{"compound": "zinc-blende ZnS", "space_group": "F-43m", "method": "PBE", "remark": "without LO-TO splitting", "highest Γ-point phonon frequency [cm⁻¹]": 263, "observed": "highest zone-centre phonon = 276.9 cm⁻¹ (inelastic neutron scattering at room temperature)"}